Q: What does DFT (r2SCAN) give for As$_{2}$FeGaRb (#119)?
A: The volume is 24.1 A^3/atom.

Task: estimate the PBE0 result for trilithium borate (#160).
Answer: volume 8.8 A^3/atom
In experiments on Li3BO3 (P21/c), the volume is 8.74 Å³/atom (diffraction).

Task: estimate the DFT (r2SCAN) result for P$_{2}$Pd$_{15}$ (#148).
Answer: volume 14.9 A^3/atom
As measured, P2Pd15 (R-3) has a volume of 14.65 Å³/atom (diffraction).

Q: What does DFT (r2SCAN) give for chromium tetraboride (#58)?
A: The volume is 7.3 A^3/atom.
In the lab, CrB4 (Immm) shows a volume of 7.48 Å³/atom (293 K, diffraction).

Q: What does r2SCAN+rVV10 give for SbSe$_{2}$Tl (#6)?
A: The volume is 29.3 A^3/atom.
In experiments on SbSe2Tl (Cmmm), the volume is 28.21 Å³/atom (diffraction).

Q: What does DFT (PBE) give for BaBi$_{2}$F$_{8}$ (#1)?
A: The volume is 16.2 A^3/atom.

Task: estimate the DFT (r2SCAN) result for GdPd2O4 (I41/a).
Answer: volume 12.1 A^3/atom

Q: What does LAK give for KPSr (#194)?
A: The volume is 28.3 A^3/atom.

Q: What does r2SCAN+U give for Ra2GdWO6 (P-6m2)?
A: The volume is 16.1 A^3/atom.

Q: What does r2SCAN+rVV10 give for ordered Hf$_{0.5}$Zr$_{0.5}$SeS (#156)?
A: The volume is 24.0 A^3/atom.

Task: estimate the r2SCAN+U result for Cr$_{7}$Cs$_{9}$O$_{24}$ (#146).
Answer: volume 21.5 A^3/atom

Q: What does DFT (PBE) give for BeK$_{4}$P$_{2}$ (#166)?
A: The volume is 32.7 A^3/atom.
In the lab, it shows a volume of 32.36 Å³/atom (diffraction).

Task: estimate the r2SCAN+rVV10 result for Ag2Hf(BO3)2 (C2/m).
Answer: volume 11.7 A^3/atom

Task: estimate the hybrid DFT (HSE06) result for YPtP (P63/mmc).
Answer: volume 18.8 A^3/atom

Q: What does DFT (r2SCAN) give for Ca6NiZnSn (Immm)?
A: The volume is 29.4 A^3/atom.

Task: estimate the r2SCAN+rVV10 result for I$_{5}$InSi (#15).
Answer: volume 41.9 A^3/atom